* orthorhombic lithium chromate(V) [Pmn2₁, No. 31]: r²SCAN volume 10.4 Å³/atom
* kappa-aluminium oxide: r²SCAN volume 9.0 Å³/atom [lab value: volume 9.03 Å³/atom (diffraction)]
* triclinic LaFeI₅Br [P1, No. 1]: r²SCAN+rVV10 volume 39.3 Å³/atom
* orthorhombic Mg₂InSbN₄ [Pmn2₁, No. 31]: r²SCAN volume 13.9 Å³/atom
* tetragonal MgMnN₂ [I-42d, No. 122]: r²SCAN volume 11.5 Å³/atom
* Ba2Pd [P-3m1]: r²SCAN+rVV10 volume 45.7 Å³/atom
* monoclinic LiMoCl₄ [P2/m, No. 10]: r²SCAN+rVV10 volume 21.5 Å³/atom
* orthorhombic SrAlSbTe₄ [Imma, No. 74]: r²SCAN volume 35.6 Å³/atom
* tetragonal CaIr₂P₂ [I4/mmm, No. 139]: r²SCAN volume 15.6 Å³/atom [lab value: CaIr2P2 (P3221): volume 17.74 Å³/atom (diffraction)]
* Ba2PbTiO6 [Fm-3m]: GGA-PBE volume 14.5 Å³/atom
* OsAsTe [P21/c]: r²SCAN volume 20.1 Å³/atom
* Sc3Co4Si4 [Immm], no spin: r²SCAN volume 13.8 Å³/atom
* infinite-layer SrCuO₂ [P4/mmm, No. 123]: GGA-PBE volume 13.6 Å³/atom
* tetragonal ThGeSb [P4/nmm, No. 129]: r²SCAN volume 27.3 Å³/atom
* orthorhombic BaSbBr [Pnma, No. 62]: r²SCAN+rVV10 volume 33.8 Å³/atom
* RuOF3 [Cmcm]: r²SCAN+rVV10 volume 13.1 Å³/atom